Calculated properties

Ba2WO5 (Pnma)
functional: B1WC
calculated width of the largest electronic gap close to E_F: 4.195 eV
calculated energy separation between the highest filled and lowest empty states: 4.195 eV
experiment: band gap = 3.9 eV (powder, UV-vis diffuse reflectance)